* Sr3Co2O7 (space group I4/mmm): r2SCAN+U (remark: the magnetic order is undecided) net moment 0.50 μB/atom
* antimonselite (antimony selenide): DFT-PBE net moment 0.00 μB/atom
* iridarsenite (iridium diarsenide) (space group P2₁/c, no. 14), ISPIN = 1: DFT-r2SCAN energy of formation -0.56 eV/atom
* OsU₂C₂ (space group I4/mmm, no. 139): DFT-r2SCAN bulk modulus 193 GPa
* CrV₂Si₃B₃ (space group Cmcm, no. 63): DFT-PBE volume 9.9 Å³/atom
* triclinic Al₁₁Mn₄, ISPIN = 1: DFT-r2SCAN energy of formation -0.17 eV/atom; vs observed: Al11Mn4 (P-1): formation enthalpy -318.1 kJ/mol
* CsCl-type TlI (space group Pm-3m): AFQMC on cohesion (with the RPA's size correction) cohesive energy by AFQMC 2.63 eV per atom, share of the cohesive energy that comes from correlation 49 %; vs observed: cohesive energy 98.9 kcal/mol (CsCl type)
* Rh₂PtNiO₆ (space group R3, no. 146): r2SCAN+U bulk modulus 230 GPa
* ZrTaN3 (space group P63mc): DFT-r2SCAN energy of formation -1.39 eV/atom
* Zr4Ta3C5H4 (space group P-3m1): DFT-PBE density 9.34 g/cm³, energy above competing phases 12 meV/atom, cohesive energy 6.82 eV/atom, states at Fermi level 0.30 per eV per atom
* ZrUBa₂O₆ (space group Fm3̄m, no. 225): DFT-r2SCAN calculated band gap 0.71 eV
* RuLa₂LiO₆ (space group R3̄, no. 148), double counting: following, kelvin: 600: PBEsol+DMFT at 600 K magnetic ions' share of the states at the poorer edge of that gap 49 %